{"compound": "tetragonal strontium titanate", "method": "PBEsol", "bulk modulus [GPa]": 182, "expt.": "SrTiO3 (cubic perovskite, Pm-3m): bulk modulus 177 GPa (resonant ultrasound spectroscopy)"}